DFT results

## CsLiPb2Cl6 (space group P4/mmm, #123), at 3 gigapascals
PBEsol0 results
computed band gap: 3.56 eV

## CdZn3S4 (space group P3m1, #156), under uniaxial strain of +0.8% in the [0001] direction
PBEsol0 results
computed band gap: 3.13 eV
measured: Cd0.25Zn0.75S (alloy, P63mc): band gap 3.2 eV (film, optical absorption)

## FeNiB2 (space group I-4m2, #119), (001) biaxial strain, ε = -3.6%
DFT (PBEsol) results
computed band gap: 0.00 eV

## BaSrHf2O6 (space group P4/mmm, #123)
HSE06@PBE results
computed band gap: 5.45 eV

## SrRuO3 (space group Imma, #74)
PW91 results
computed band gap: 0.00 eV
measured: SrRuO3 (phase not stated): band gap 0 eV (metallic, no gap)

## B19 WIr, [001]–[010] shear strain: +2.25%
DFT (r2SCAN) results
computed band gap: 0.00 eV

## LiBiF6 (space group R-3, #148)
DFT (PBEsol) results
computed band gap: 2.87 eV

## GeSiO4 (space group C2, #5), at 6 gigapascals
HSE06@PBE results
computed band gap: 6.21 eV

## CdZn3 (space group Pmm2, #25), under uniaxial strain of +1.6% in the [010] direction
DFT (PBEsol) results
computed band gap: 0.00 eV

## Sr2HgMoO6 (space group Fm-3m, #225), at 7.5 gigapascals
PBE0@PBE results
computed band gap: 4.12 eV

## Na2CoGaO4 (space group P-3m1, #164), at 10 gigapascals
DFT (PBE) results
computed band gap: 1.14 eV

## ZrN (space group P63/mmc)
rSCAN results
computed band gap: 0.00 eV
measured: ZrN (Fm-3m): band gap 0 eV (a metal, no gap)

## Si5Ge3 (space group P-43m, #215), at 1 gigapascals
hybrid DFT (HSE06) results
computed band gap: 1.02 eV

## chalcopyrite CuGaSe2
hybrid DFT (HSE06) results
computed band gap: 1.12 eV
measured: band gap 1.68 eV (bulk)

## LiGaCl4, ultrathin sheet
hybrid DFT (HSE06) results
computed band gap: 4.78 eV

## BaCaGa4O8 (space group Imm2, #44), (001) biaxial strain, ε = +2%
HSE06@PBE results
computed band gap: 4.82 eV

## SiGe (space group P-6m2, #187)
PBE0 results
computed band gap: 1.60 eV
measured: Si0.5Ge0.5 (alloy, amorphous): optical gap 1.45 eV (film, hydrogenated a-Si,Ge:H, about 50 at.% Ge, glow discharge, Tauc plot)

## Pb2SeTe (space group R3m, #160)
hybrid DFT (HSE06) results
computed band gap: 0.90 eV
measured: PbSe0.5Te0.5 (alloy, Fm-3m): band gap 0.3 eV (300 K, optical gap)

## SnO2 (space group P4_2/nmc, #137)
GW (G0W0 from LDA) results
computed band gap: 2.00 eV
measured: SnO2 (phase not stated): band gap 3.6 eV (bulk, approximate)

## CaZnO2 (space group P-4m2, #115), (001) biaxial strain, ε = +0.75%
PBE0@PBE results
computed band gap: 3.45 eV

## ScTaB4 (space group Pmmm, #47), (001) biaxial strain, ε = -1.5%
DFT (r2SCAN) results
computed band gap: 0.00 eV

## SrCuSb (space group P6_3/mmc, #194), (0001) biaxial strain, ε = +1%
DFT (PBEsol) results
computed band gap: 0.00 eV

## MgZnO2 (space group Pm, #6)
DFT (LDA) results
computed band gap: 2.24 eV
measured: Mg0.5Zn0.5O (alloy): band gap 4.5 eV (film, metastable solid solution)

## WMoSSe3 (space group Cm, #8), [010]–[100] shear strain: +3.6%
GFN1-xTB (tight binding) results
computed band gap: 1.23 eV